First-principles data

GeSb2Se2Te2 (Imm2, no. 44) was studied in DFT (PBEsol), where its lattice constant a equals 5.813 Å, its lattice constant b equals 5.884 Å, its lattice constant c equals 11.68 Å, its density equals 6.062 g/cm³, its mean distance to the nearest neighbour equals 2.720 Å and its shortest distance from Sb to its first shell of neighbours equals 2.595 Å. Pb2ZrSnO6 (P4mm) was studied in SevenNet-l3i5 (machine-learned potential) (remark: without LO-TO splitting), where its top optical phonon equals 725 cm-1. MgO (Fm-3m) (+1.6% biaxial strain in the (001) plane) was studied in DFT (PBEsol), where its hole mass (harmonic mean over directions) equals 0.832 m_e, its energy relative to the unstrained cell equals 4.409 meV/atom and its mean in-plane stress, positive in tension equals 4.842 GPa. Hg2ZnTe3 (Imm2, no. 44) (+0.75% biaxial strain in the (010) plane) was studied in DFT-LDA, where its energy relative to the unstrained cell equals 0.849 meV/atom and its mean in-plane stress, positive in tension equals 0.586 GPa. Within rev-vdW-DF2, MnVS3 (C2/m, no. 12) is found to have a mean distance from the V site to its 4 nearest neighbours of 2.210 Å. Sc5InN6 (P2/m, no. 10) (+2.4% biaxial strain in the (001) plane) was studied in WC, where its mean electron mass equals 0.26 m_e. TaSbO5 (Cmcm, no. 63) was studied in HSE06 hybrid DFT, where its calculated band gap equals 3.98 eV. Within optB88-vdW, NaZn2In2 (I4/mmm, no. 139) is found to have a density of states within about 0.2 eV of the Fermi level of 0.329 states/eV per atom. Within PET-MAD-S 1.6 (machine-learned potential), Pd2SeTe (P-6m2, no. 187) (-1% biaxial strain in the (0001) plane) is found to have a volume of 20.2 Å³/atom. Within r2SCAN meta-GGA, Sr3HfTiO7 (I4mm, no. 107) (+2% biaxial strain in the (110) plane) is found to have a hole mass (harmonic mean over directions) of 1.489 m_e, an energy relative to the unstrained cell of 9.241 meV/atom and a mean in-plane stress, positive in tension of 5.380 GPa. CuAu-ordered Ga2AsSb (+2.4% biaxial strain in the (001) plane, other dimensions held) was studied in r2SCAN meta-GGA, where its lowest optical phonon at the zone centre (negative if imaginary) equals 70.73 cm⁻¹. ThRu2 (Fd-3m, no. 227) was studied in WC (remark: doubtful: the average over energy may be far from the value at the Fermi level itself, and can even change the other way), where its density of states within about 0.2 eV of the Fermi level equals 1.228 states/eV per atom. Within DFT-LDA, LaMn2SbBi (P3m1, no. 156) is found to have a density of 7.881 g/cm³, a mean distance to the nearest neighbour of 2.696 Å, a lattice constant a of 4.399 Å, a lattice constant c of 7.286 Å and a mean distance from the La site to its 6 nearest neighbours of 3.205 Å. ilmenite MgSnO3 was studied in DFT (PBEsol), where its lattice constant a equals 5.279 Å, its lattice constant c equals 14.10 Å, its density equals 5.593 g/cm³ and its mean distance to the nearest neighbour equals 2.045 Å. Measurements on it find a = 5.25, c = 14.09 Å (ilmenite, X-ray diffraction). cubic CsCdCl3 (Pm-3m, no. 221) was studied in DFT (PBE), where its calculated band gap equals 1.84 eV. When CsCdCl3 (P63/mmc) is measured, the optical gap is 4.75 eV (optical absorption). Within DFT-LDA, GaB2As2Sb (P3m1) is found to have a shear modulus (Hill average) of 73.63 GPa, a Young's modulus (Hill average) of 177.9 GPa, an elastic constant C11 of 202.8 GPa, an elastic constant C12 of 50.70 GPa and an elastic constant C13 of 42.36 GPa. Within GW (G0W0 from PBE), LiInO2 (P-6m2, no. 187) is found to have a calculated band gap of 1.55 eV. As measured, LiInO2 (tetragonal, I41/amd) has a band gap of 4.0 eV (powder, UV-vis diffuse reflectance). FeNbO4 (Cmmm, no. 65) was studied in HSE06 hybrid DFT, where its calculated band gap equals 2.92 eV. Experiment gives FeNbO4 (phase not stated) a band gap of 2.05 eV (indirect, photoelectrolysis quantum efficiency). GeC3O8 (C2, no. 5) (+3% biaxial strain in the (001) plane) was studied in DFT-LDA, where its hole mass (harmonic mean over directions) equals 2.000 m_e. MgZn2S2Se (P3m1, no. 156) was studied in WC, where its calculated band gap equals 1.45 eV. TaNiAl2 (I-4m2, no. 119) (+2% uniaxial strain along [110]) was studied in PET-MAD-S 1.6 (machine-learned potential), where its volume equals 14.6 Å³/atom. Ga2SeS (P3m1) (-1% uniaxial strain along [11-20]) was studied in PBE+D3(BJ), where its mean electron mass equals 0.18 m_e. YSc3GaN5 (R3m, no. 160) (on the lattice of YSc3InN5) was studied in DFT (PBE) (remark: without LO-TO splitting), where its top optical phonon equals 585 cm-1. HfWV2O8 (Pmmm, no. 47) was studied in DFT (PBEsol) (remark: doubtful), where its largest spin moment on one atom equals 1.337 μB.